Simulation summary

| Compound | Symmetry | Case | Theory | Remark | Result | observed |
|---|---|---|---|---|---|---|
| Pb2Sn2S3Se | R3m | - | HSE06 | - | computed minimum vertical band gap 0.248 eV | - |
| C$_2$INO | #2 | under 4 GPa pressure | HSE06+D3 | - | computed minimum vertical band gap 2.305 eV | - |
| Al4NP3 | Amm2 | -0.75% biaxial strain in the (001) plane | HSE06 | - | computed minimum vertical band gap 0.314 eV | - |
| GaS | #166 | - | HSE06 | - | computed minimum vertical band gap 2.616 eV | GaS (3-layer polytype, R-3m): band gap = 2.55 eV (film, room-temperature photoluminescence) |
| CsCu$_2$BiCl$_6$ | #148 | uniaxially strained by -3% along [0001] | RS-DDH | - | computed minimum vertical band gap 4.595 eV | - |
| CdAl$_2$O$_4$ | #111 | at the lattice parameters of CdGa$_2$O$_4$ | HSE06 | - | computed minimum vertical band gap 3.828 eV | - |
| Sr2AsPS6 | R3 | - | HSE06+D3(BJ) | - | computed minimum vertical band gap 3.609 eV; orientationally averaged effective hole mass (harmonic average) 1.150 m_0; arithmetic mean of the Voigt and Reuss shear moduli 7.46 GPa; Hill Young's modulus E$_H$ 20.52 GPa; elastic modulus C$_{11}$ 65.61 GPa; elastic modulus C$_{12}$ 35.75 GPa | - |
| r-BS | #166 | - | PBE0 | - | computed minimum vertical band gap 5.022 eV | - |
| MgC$_2$ | #136 | - | TASK | - | computed minimum vertical band gap 3.733 eV | - |
| Zn$_4$SeSPo$_2$ | #82 | uniaxially strained by +1% along [110] | HSE06 | - | computed minimum vertical band gap 1.206 eV | - |
| Li$_4$CuNBrCl | #44 | (010) in-plane biaxial strain of +1% | GW (G₀W₀@r2SCAN) | - | computed minimum vertical band gap 2.221 eV | - |
| 15R-ZnS | - | (0001) in-plane biaxial strain of +3% | HSEsol | doubtful: a label or description may not fit the structure that was computed | computed minimum vertical band gap 3.015 eV | unstrained ZnS (zinc blende, F-43m): band gap = 3.68 eV (direct, bulk) |